Ba$_{4}$Ga$_{5}$Mg$_{5}$Na$_{5}$Se$_{20}$Sr (I$\bar{4}$) was studied in r2SCAN, where its low-frequency dielectric constant equals 10.7. AgBi$_{2}$InS$_{5}$ (C2/m) was studied in r2SCAN, where its low-frequency dielectric constant equals 42.6. BaGa$_{2}$O$_{4}$ (P2$_{1}$) was studied in r2SCAN, where its low-frequency dielectric constant equals 10.6. Within r2SCAN, B$_{8}$CaO$_{16}$Sr$_{3}$ (P2) is found to have a low-frequency dielectric constant of 6.7. Within r2SCANh, Nb$_{3}$O$_{6}$Sc (P6$_{3}$/mcm) is found to have a low-frequency dielectric constant of 14.5. BeS$_{5}$Zn$_{4}$ (I$\bar{4}$m2) was studied in HSE06, where its low-frequency dielectric constant equals 8.2. ordered Hf$_{0.5}$Zr$_{0.5}$O$_{2}$ (P$\bar{4}$m2) was studied in r2SCAN, where its low-frequency dielectric constant equals 75.2. Measurements on Hf0.5Zr0.5O2 (ferroelectric orthorhombic, Pca21) find a static permittivity of 40 (film, 10 nm, C-V measurement). Ca$_{3}$O$_{6}$W (P2$_{1}$/c) was studied in r2SCANh, where its low-frequency dielectric constant equals 23.4. Experimentally, it has a static permittivity of 15.3 (polycrystal, microwave dielectric measurement). GeO$_{8}$Ti$_{3}$ (P2) was studied in HSE06, where its low-frequency dielectric constant equals 46.2. Mo$_{6}$N$_{12}$TiZn$_{4}$ (P312) was studied in r2SCANh, where its low-frequency dielectric constant equals 31.4. Al$_{2}$O$_{3}$ (Cm) was studied in r2SCAN, where its low-frequency dielectric constant equals 7.5. In experiments on Al2O3 (phase not stated), the static permittivity is 9.9 (ceramic, at 1 MHz). Within HSE06, BaC$_{2}$O$_{5}$ (Pna2$_{1}$) is found to have a low-frequency dielectric constant of 7.8. Within r2SCAN+U, with HSE06's ε∞, O$_{3}$SbV (Pnma) is found to have a low-frequency dielectric constant of 32.0. As$_{3}$LiSi$_{2}$ (Cmc2$_{1}$) was studied in r2SCANh, where its low-frequency dielectric constant equals 11.0. La$_{4}$Ni$_{2}$O$_{12}$TiZr (P$\bar{1}$) was studied in r2SCAN+U, with HSE06's ε∞, where its low-frequency dielectric constant equals 36.7. F$_{5}$RbZr (P$\bar{1}$) was studied in PBE0, where its low-frequency dielectric constant equals 9.9.